At the r2SCAN level, Magnéli phase V5O9 (P-1) shows a formation enthalpy of -2.7 eV/atom. In experiments on V5O9 (P-1), the formation enthalpy is -3393 kJ/mol (powder, 298.15 K, combustion calorimetry).

According to r²SCAN+DMFT at 600 K with a fixed double counting, tetragonal Mn$_5$GeB$_2$ (I4/mcm) has a magnetic-ion PDOS normalized to the total DOS at the poorer DMFT gap edge (0 when the gap is absent or determined by a wide band) of 0.00 %.

At the r²SCAN+rVV10 level, the (010) surface plane of monoclinic Ga$_2$Te$_3$ (Cc) shows an E$_{vac}$ − E$_{VBM}$ of 5.1 eV.

According to r2SCAN, orthorhombic Ca$_2$Ge (Pnma) has a formation enthalpy of -0.7 eV/atom.

At the G0W0 with spin-orbit coupling level, Ba2Sb2O7 (Imma) shows a theoretical band gap of 3.4 eV.

According to PBEsol, V2GaC (P63/mmc) has a formation enthalpy of -0.6 eV/atom.

According to r2SCAN, Fe2Ni (Cmcm) has a shear modulus of 67 GPa and an elastic modulus of 179 GPa.

According to r2SCAN, the (133) surface plane of orthorhombic TaTiSi (Fddd) has an electron work function of 4.2 eV.